Experimentally, KF (Fm-3m) has a shear modulus of 16 GPa, a Young's modulus of 42.58 GPa (NaCl structure, polycrystal, 298 K, Voigt-Reuss-Hill average of single-crystal constants, from single-crystal elastic constants), a Poisson's ratio of 0.283 (rock salt, 300 K, Hill average of single-crystal constants, ultrasonic pulse), a C11 of 64.9 GPa (single crystal, 300 K) and a C12 of 15 GPa (cubic, single crystal, 298 K). Calculations on KF (Fm-3m) with revPBE yield an isotropic shear modulus of 14.3 GPa, an isotropic Young's modulus of 35.6 GPa, an isotropic Poisson's ratio of 0.245, an elastic constant C11 of 44.4 GPa, an elastic constant C12 of 12.7 GPa and an elastic constant C13 of 12.7 GPa.
Experimentally, GeO2 (P42/mnm) has a shear modulus of 150 GPa (tetragonal, isotropic average), a Young's modulus of 378 GPa (tetragonal), a Poisson's ratio of 0.256 (rutile, 293 K, Hill average of single-crystal elastic constants, ultrasonic pulse), a C11 of 337.2 GPa (single crystal, ultrasonics), a C12 of 188.2 GPa (rutile structure, 298 K) and a C13 of 187.4 GPa (rutile structure, 298 K). Calculations on rutile germanium dioxide (No. 136) with optB88-vdW yield an isotropic shear modulus of 125 GPa, an isotropic Young's modulus of 315 GPa, an isotropic Poisson's ratio of 0.257, an elastic constant C11 of 274 GPa, an elastic constant C12 of 165 GPa and an elastic constant C13 of 155 GPa.
When CsI (Pm-3m) is measured, the shear modulus is 7.1 GPa (cubic, polycrystal, 293 K), the Young's modulus is 18 GPa, the Poisson's ratio is 0.256 (CsCl type, 300 K, Hill average of measured single-crystal constants, ultrasonic pulse), the C11 is 24.46 GPa (CsCl type, single crystal, 298 K) and the C12 is 6.7 GPa (CsCl type, single crystal, 298 K). With AM05, we obtain for CsCl-type cesium iodide (No. 221) an isotropic shear modulus of 5.62 GPa, an isotropic Young's modulus of 14.1 GPa, an isotropic Poisson's ratio of 0.253, an elastic constant C11 of 21.1 GPa, an elastic constant C12 of 3.7 GPa and an elastic constant C13 of 3.7 GPa.
Measurements on Be2SiO4 (R-3) find a shear modulus of 98.9 GPa (isotropic average of measured elastic constants), a C11 of 341.9 GPa, a C12 of 148 GPa and a C13 of 136 GPa (phenacite, single crystal, 298 K). With r2SCAN0, we obtain for Be2SiO4 (R-3) an isotropic shear modulus of 109 GPa, an isotropic Young's modulus of 276 GPa, an isotropic Poisson's ratio of 0.270, an elastic constant C11 of 350 GPa, an elastic constant C12 of 148 GPa and an elastic constant C13 of 95.4 GPa.